Computed values

Q: What does PET-MAD-S 1.6 (machine-learned potential) give for alpha-NaS (uniaxial strain ∥ [112̄0]: +2%)?
A: The elastic strain energy is 1.252 meV/atom and the uniaxial stress (tension positive) is 0.916 GPa.

Task: estimate the r2SCAN result for C15 ZrZn2 [Fd-3m] (at 4 GPa).
Answer: lattice parameter along the a axis 7.265 Å, crystal density 7.689 g/cm³, average nearest-neighbor distance ⟨dNN⟩ 2.717 Å, shortest Zn–X distance (X in the first shell) 2.569 Å, longest Zn–neighbour distance in the first coordination sphere 2.569 Å and volume strain εV -3.207 %
In experiments on ZrZn2 (Fd-3m) at ambient pressure, a = 7.393 Å. In experiments on ZrZn2 (cubic, Fd-3m) at ambient pressure, the density is 7.16 g/cm³.

Task: estimate the LDA result for trigonal MgSnZnO₃ [P3m1].
Answer: mh* (harmonic average over directions) 3.288 mₑ

Task: estimate the PBE+D3 result for Mg4CBr4 [I4/mmm] (at 3 GPa).
Answer: electron band mass 0.15 mₑ

Q: What does PET-OMat-S (machine-learned potential) give for hexagonal Fe₃Ge₂ [P6̄m2]?
A: The compression modulus is 133 GPa.

Task: estimate the PBE result for Ge3Si5 [Cmm2] (at 2 GPa).
Answer: wavenumber of the lowest-lying optical phonon at the Brillouin zone centre (negative if imaginary) 86.14 cm⁻¹

Task: estimate the PBE result for double perovskite Cs₂NaScCl₆ [Fm3̄m].
Answer: Poisson's ratio (Voigt–Reuss–Hill average) 0.262, vL (polycrystal) 3.342 km/s, polycrystalline shear wave velocity 1.897 km/s and Debye temperature from elastic constants 201.4 K

Q: What does GW (G₀W₀@PBE) give for rhombohedral ordered In₀.₂₅Ga₀.₇₅P [R3m]?
A: The calculated bandgap energy is 1.68 eV.

Task: estimate the PBEsol result for monoclinic TiPt₂NiSi₄ [Pm].
Answer: V/N 14.4 Å³ per atom

Task: estimate the PBEsol result for monoclinic FeTi₂S₄ [C2/m] (+2% (001) biaxial strain).
Answer: calculated bandgap energy 0.00 eV

Task: estimate the HSE06@PBE result for a 2D slab of In₂SbAsSe₃Te₃.
Answer: calculated bandgap energy 0.87 eV

Task: estimate the r2SCAN result for beta-CsCl.
Answer: calculated smallest valence-to-conduction band gap at the same k-point 5.573 eV
Experiment gives CsCl (CsCl type, Pm-3m) a band gap of 8.3 eV (mostly low-temperature values).

Q: What does LDA give for K2Pb2Se5 [C2/c] (on the lattice of K2Sn2Se5)?
A: The electronic DOS in a window of about ±0.4 eV centered on the Fermi energy is 0.297 states/eV per atom.

Task: estimate the LDA result for ScB7N8 [Imm2] (remark: doubtful).
Answer: electronic DOS in a window of about ±0.4 eV centered on the Fermi energy 0.085 states/eV per atom

Task: estimate the PBE+D3(BJ) result for trigonal B₂NP [P3m1] (at 4 GPa).
Answer: calculated bandgap energy 0.00 eV

Task: estimate the r2SCAN result for cubic FeAl [Pm3̄m].
Answer: magnetization M 0.39 Bohr magnetons per atom